* La4SnSe3 in I4/mmm: PET-OMat-S (machine-learned potential) bulk modulus K 60 GPa
* CoCuAl4O8 in F-43m: hybrid DFT (HSE06) calculated band-gap energy 0.00 eV
* MgTlAlTe4 in I-4: DFT-PBEsol conduction-band effective mass 0.29 m0
* BaPd2S4 in P2_1/m, +1.6% (001) biaxial strain: PBE0-1/3 calculated smallest valence-to-conduction band gap at the same k-point 3.458 eV
* ordered RhAl0.625Ga0.375 in R3: vdW-DF3-opt1 (remark: doubtful: it includes the strain energy of another functional's geometry) enthalpy of formation -0.79 eV per atom
* YSiGe in P6_3/mmc: sX-LDA calculated band-gap energy 0.00 eV
* Ge3Bi2Te6 in R3m: rVV10 mean atomic volume 32.4 Å³/atom [measured: volume 28.37 Å³/atom (diffraction)]
* In3Al2P3Sb2 in Imm2, -1% uniaxial strain parallel to [100]: DFT (r2SCAN) m_h* (harmonic average over directions) 0.202 m0, strain-induced change in total energy 0.791 meV/atom, uniaxial stress (+ tensile, − compressive) -0.943 GPa
* InSiTe3, sheet, +1.5% biaxial strain in its plane: TASK conduction band minimum below the vacuum level 4.14 eV
* sulfur in R-3m: r²SCAN+D3(BJ) (remark: doubtful) mean atomic volume 21.5 Å³/atom [measured: S (Fddd): volume 25.32 Å³/atom (diffraction)]
* Pd2AuTe6 in P-31m: PET-OMAD-S (machine-learned potential) enthalpy of formation -0.26 eV per atom
* ordered Zr0.25Ti1.75N in Amm2, +1.6% uniaxial strain parallel to [100]: DFT-PBEsol density of states N(E) averaged over approximately E_F ± 0.4 eV 0.530 states/eV per atom, strain-induced change in total energy 3.684 meV/atom, uniaxial stress (+ tensile, − compressive) 5.903 GPa